When Ti2VCN2 (space group C2) (Imm2 order) is calculated with PBEsol, the volume per atom is 9.2 Å^3/atom.
When SiO2 (amorphous) is measured, the shear modulus is 32 GPa (293 K). When SiO2 (amorphous, fused quartz) is measured, the Young's modulus is 73 GPa. We ran rigid-ion Morse (force field) on ideal β-cristobalite SiO2 and found that its G_VRH is 53.03 GPa, its modulus of elasticity (Hill average) is 140.2 GPa, its C11 is 169.2 GPa, its C12 is 111.6 GPa and its C44 is 79.69 GPa.
We ran PBE on Cs3La3Si2I4 (space group Cc, monoclinic) (+1% biaxial strain in the (001) plane, other dimensions held) and found that its computed energy band gap is 0.64 eV.
When a sheet of HfZrBi2Br2 (+1.5% biaxial strain in its plane) is calculated with rVV10, the density of states within about 0.2 eV of the Fermi energy is 0.523 states/eV per atom.
In the lab, TiSe (P63/mmc) shows a = 3.566, c = 6.233 Å (hexagonal). We ran PBE on NiAs-type TiSe (space group P63/mmc) and found that its theoretical density is 6.111 g/cc, its avg. NN distance rNN is 2.607 Å, its cell length a is 3.416 Å, its lattice parameter c is 6.821 Å and its avg. NN distance at the Se site (6 neighbors) is 2.607 Å.
In the lab, PbO (phase not stated) shows a band gap of 2.8 eV. We ran HSE06@PBE on PbO (space group P6_3mc, hexagonal) and found that its computed energy band gap is 2.45 eV.
We ran PBEsol on IrPtCo2Cu2 (space group P3m1) (+1% uniaxial strain along [0001]) and found that its magnetization M is 0.63 μB/atom.
We ran PBE on Pb3C2Ge (space group P3m1, trigonal) and found that its ΔHf is 1.13 eV atom⁻¹.
When WGe2SiO8 (space group C2, monoclinic) is calculated with PBEsol (remark: doubtful), the hole effective mass (harmonic mean over directions) is 7.833 mₑ.
When HfZr3C4 (space group C2/m, monoclinic) (-3% biaxial strain in the (010) plane) is calculated with PBE, the cell length a is 10.68 Å, the lattice constant b is 3.376 Å, the lattice parameter c is 5.577 Å, the theoretical density is 8.390 g/cc, the avg. NN distance rNN is 2.273 Å and the min. Zr–1NN distance is 2.277 Å.
We ran HSEsol on LaYO3 (space group P3m1, trigonal) and found that its computed lowest direct band-gap energy E_dir is 5.933 eV.
Experimentally, CuCr2S4 (Fd-3m) has a volume of 16.91 Å³/atom (diffraction). We ran PBEsol on CuCr2S4 (space group P2/m) and found that its volume per atom is 15.7 Å^3/atom.